DFT results

Formula	measured	Theory	Volume [Å³/atom]
G-type lanthanum disilicate	La2Si2O7 (P-1): volume 13.17 Å³/atom (diffraction)	HSE06	14